DFT results

Compound  Space group  System  Method  Remark  Result  measured
ordered Sc₀.₈In₀.₂N  C2/m  -  WC  -  mean electron effective mass 0.40 m_e  -
Ti7C3N4  I4mm  -  GFN1-xTB (tight binding)  -  volume 9.5 Å³/atom  -
Ga₂AlSb₃  C222₁  -  PET-OMAD-S+D3(BJ) (machine-learned potential)  -  elastic Debye temperature 248.2 K  -
K₅AgTe₃  P6̄2m  -  DFT (LDA)  -  calculated smallest direct gap 1.040 eV  -
HfSiC₂  P6₃mc  -  HSE06@PBE  -  calculated band gap 1.88 eV  -
B₂NP  R3m  -  DFT-PBE  -  volume 8.9 Å³/atom  -
LiAlF₄  P4̄3m  -  PET-MAD-S 1.6 (machine-learned potential)  -  formation energy -3.53 eV/atom  -
Sn2HfTiO6  Pmm2  -  SevenNet-0 (machine-learned potential)  without LO-TO splitting  highest zone-center phonon frequency 786 cm-1  -
h-TiAl₂  -  cell parameters taken from MoAl₂  DFT (r2SCAN)  -  density of states within about 0.2 eV of the Fermi level 0.482 states/eV per atom  -
NiWO₄  P2/c  +2% uniaxial strain parallel to [100]  DFT (r2SCAN)  not the ground state  volume 10.7 Å³/atom  unstrained NiWO4 (P2/c): volume 10.65 Å³/atom (diffraction)
ZrMoN₂  P6̄m2  (101̄0) biaxial strain, ε = -1%  DFT (r2SCAN)  -  density of states within about 0.2 eV of the Fermi level 0.395 states/eV per atom; energy relative to the unstrained cell 3.547 meV/atom; mean in-plane stress, positive in tension -5.131 GPa  -
LiAlO2  P3m1  -  DFT (r2SCAN)  -  formation energy -2.65 eV/atom  LiAlO2 (phase not stated): formation enthalpy -1188.7 kJ/mol, or -3.0799 eV/atom (298 K)